DFT results

At the HSE06 level, VBO4 in I-4 shows a calculated bandgap of 4.50 eV.

At the HSE06 level, RuTaP in F-43m, #216 shows a calculated bandgap of 1.24 eV.

According to HSE06, GeO2 in P-31m has a calculated bandgap of 3.21 eV. Experiment gives GeO2 (rutile, P42/mnm) a band gap of 4.68 eV.

According to r2SCAN, GdB3O6 in Ibam has a calculated bandgap of 4.47 eV.

According to HSE06, WIr₂TiRb₂O₁₂ in Cm, #8 has a calculated bandgap of 1.43 eV.

At the r2SCAN level, CaAs2P in P-1 (no spin) shows a calculated bandgap of 0.00 eV.

According to HSE06, Sr₂InO₄H₃ in R3m, #160 has a calculated bandgap of 2.15 eV.

According to HSE06, diboron trioxide (B₂O₃) in Pbca, #61 has a calculated bandgap of 10.46 eV. Experimentally, B2O3 (amorphous) has an optical gap of 7.2 eV.

At the r2SCAN level, Zn₄CuAg₃Ge₂Si₂Te₁₂ in P1, #1 shows a calculated bandgap of 1.27 eV.

According to HSE06, BaCsSb in P6₃/mmc, #194 has a calculated bandgap of 1.04 eV.

At the r2SCAN level, BaSr2(AsO4)2 in R-3m shows a calculated bandgap of 4.98 eV.

At the r2SCAN+rVV10 level, aluminum monophosphide (AlP) in P6₃mc, #186 shows a calculated bandgap of 2.19 eV. Experiment gives AlP (F-43m) a band gap of 2.45 eV (300 K, indirect absorption edge).

According to HSE06+D3, PdAl2Te4 in I4/m has a calculated bandgap of 1.62 eV.

At the HSE06 level, Y₂CF₂ in P6₃mc, #186 shows a calculated bandgap of 1.69 eV.

At the HSEsol level, CsLiZrS3 in Cmcm shows a calculated bandgap of 2.09 eV.

According to HSE06, TiPt₂O₆ in Pnn2, #34 has a calculated bandgap of 1.86 eV.